Simulation summary

Within r2SCAN+D3(BJ), 1T-VSe2 (P-3m1) (+1.5% shear strain between [1-100] and [11-20]) (remark: without LO-TO splitting) is found to have a highest zone-center phonon frequency of 316 cm⁻¹.
La3YO (Pm-3m) (at 2 GPa) was studied in MACE-MPA-0 (machine-learned potential) (remark: without LO-TO splitting), where its highest zone-center phonon frequency equals 276 cm⁻¹.
Within PBEsol, rutile vanadium dioxide (uniaxial strain ε = +1% along [110]) (remark: without LO-TO splitting) is found to have a highest zone-center phonon frequency of 686 cm⁻¹. Measurements on unstrained VO2 (low-temperature phase, P21/c) find a highest zone-centre phonon of 710 cm⁻¹ (infrared-active, E perpendicular to a_m, infrared spectroscopy).
Within r²SCAN, MgHg3ZnTe5 (R3m) (+1.2% uniaxial strain along [11-20]) (remark: doubtful: differences from other cells or methods may come from unequal k-meshes, smearings or other settings; without LO-TO splitting) is found to have a highest zone-center phonon frequency of 259 cm⁻¹.
Within PET-OMat-S (machine-learned potential), LaPdCuZn (R3m) (remark: without LO-TO splitting) is found to have a highest zone-center phonon frequency of 192 cm⁻¹.
Within PBEsol, LaCuSi<sub>2</sub> (lanthanum copper silicide) (R-3m) (remark: without LO-TO splitting) is found to have a highest zone-center phonon frequency of 294 cm⁻¹.
KCa<sub>4</sub>Sb<sub>3</sub> (potassium calcium antimonide) (P4/mmm) was studied in PBEsol (remark: without LO-TO splitting), where its highest zone-center phonon frequency equals 210 cm⁻¹.
silicon diselenide (P-3m1) was studied in vdW-DF3-opt2 (remark: without LO-TO splitting), where its highest zone-center phonon frequency equals 455 cm⁻¹. Experiment gives SiSe2 (bulk chain structure of edge-sharing tetrahedra, Ibam) a highest zone-centre phonon of 515 cm⁻¹ (Raman).
Within r²SCAN, CaFeRuGe<sub>2</sub> (calcium iron ruthenium germanide) (I-4m2) (remark: without LO-TO splitting) is found to have a highest zone-center phonon frequency of 263 cm⁻¹.
Pt<sub>3</sub>Au<sub>2</sub> intermetallic (P-3m1) was studied in EAM (force field) (remark: without LO-TO splitting), where its highest zone-center phonon frequency equals 135 cm⁻¹.
Within r²SCAN, HfTiN2O (I4mm) (+0.8% biaxial strain in the (110) plane) (remark: without LO-TO splitting) is found to have a highest zone-center phonon frequency of 788 cm⁻¹.
Within HSE06, Pd<sub>3</sub>Cu<sub>2</sub>Ge (palladium copper germanide) (Cmmm) (uniaxial strain ε = -2% along [010]) (remark: without LO-TO splitting) is found to have a highest zone-center phonon frequency of 214 cm⁻¹.
Sr2Sc3InO8 (Cm) was studied in r²SCAN (remark: without LO-TO splitting), where its highest zone-center phonon frequency equals 661 cm⁻¹.
Sc<sub>6</sub>InYN<sub>8</sub> (scandium indium yttrium nitride) (R3m) was studied in r²SCAN (remark: without LO-TO splitting), where its highest zone-center phonon frequency equals 650 cm⁻¹.
Within HSE06, Sc2SiS (R-3m) (remark: without LO-TO splitting) is found to have a highest zone-center phonon frequency of 380 cm⁻¹.
Within PET-OMat-S (machine-learned potential), ordered LaCuSb<sub>0.5</sub>P<sub>0.5</sub> (P-6m2) (remark: without LO-TO splitting) is found to have a highest zone-center phonon frequency of 260 cm⁻¹.
Within r2SCAN+D3(BJ), VClBr3 (Pmn21) (at 1 GPa) (remark: without LO-TO splitting) is found to have a highest zone-center phonon frequency of 472 cm⁻¹.
Within PBEsol, As2 Cu1 Ga3 Te2 (P-4m2) (+1% equibiaxial strain in (110)) (remark: without LO-TO splitting) is found to have a highest zone-center phonon frequency of 251 cm⁻¹.
Ir<sub>2</sub>AgAuSn<sub>8</sub> intermetallic (I4/mmm) (+2.25% shear, axes [001] and [100]) was studied in PBEsol (remark: without LO-TO splitting), where its highest zone-center phonon frequency equals 169 cm⁻¹.
Within r²SCAN, Ag2 Ge1 S2 Te2 Zn1 (Fmm2) (using the Ag<sub>2</sub>ZnSnS<sub>2</sub>Te<sub>2</sub> cell parameters) (remark: without LO-TO splitting) is found to have a highest zone-center phonon frequency of 293 cm⁻¹.
Within PBEsol, Cd6ZnS7 (R3m) (remark: without LO-TO splitting) is found to have a highest zone-center phonon frequency of 322 cm⁻¹.
Within PBEsol, LiMg2NTe (P4/mmm) (remark: without LO-TO splitting) is found to have a highest zone-center phonon frequency of 510 cm⁻¹.
ordered K<sub>0.5</sub>Na<sub>0.5</sub>BaBr<sub>3</sub> (R3) was studied in r²SCAN (remark: without LO-TO splitting), where its highest zone-center phonon frequency equals 135 cm⁻¹.
Within PET-OMat-S+D3(BJ) (machine-learned potential), Mg2 S2 Sc2 Se3 (P-3m1) (remark: without LO-TO splitting) is found to have a highest zone-center phonon frequency of 474 cm⁻¹.
Within PET-OMat-S (machine-learned potential), BaHfSb<sub>2</sub> (barium hafnium antimonide) (R-3m) (using the BaHfAs<sub>2</sub> cell parameters) (remark: without LO-TO splitting) is found to have a highest zone-center phonon frequency of 180 cm⁻¹.
Within r²SCAN, cesium hexafluorohafnate (P-3m1) (remark: without LO-TO splitting) is found to have a highest zone-center phonon frequency of 581 cm⁻¹.
Within r²SCAN, GdAsO4 (I41/amd) (+3.38% shear strain between [110] and [001]) (remark: without LO-TO splitting) is found to have a highest zone-center phonon frequency of 878 cm⁻¹. Measurements on unstrained GdAsO4 (I41/amd) find a highest zone-centre phonon of 887 cm⁻¹ (polarised Raman).
Hf2 Se2 Te4 Zr1 (P3m1) (uniaxial strain ε = +0.8% along [11-20]) was studied in rVV10 (remark: without LO-TO splitting), where its highest zone-center phonon frequency equals 220 cm⁻¹.
Within PBEsol, WPt<sub>5</sub> intermetallic (P-62m) (at 3 gigapascals) (remark: without LO-TO splitting) is found to have a highest zone-center phonon frequency of 193 cm⁻¹.
Within r²SCAN, BaCaPdCd intermetallic (R3m) (remark: without LO-TO splitting) is found to have a highest zone-center phonon frequency of 195 cm⁻¹.
L10 VIr (+5.4% shear, axes [110] and [001]) was studied in PBEsol+D3(BJ)-ATM (remark: without LO-TO splitting), where its highest zone-center phonon frequency equals 275 cm⁻¹.
Within HISS, TaMnFeSn (F-43m) (remark: without LO-TO splitting) is found to have a highest zone-center phonon frequency of 320 cm⁻¹.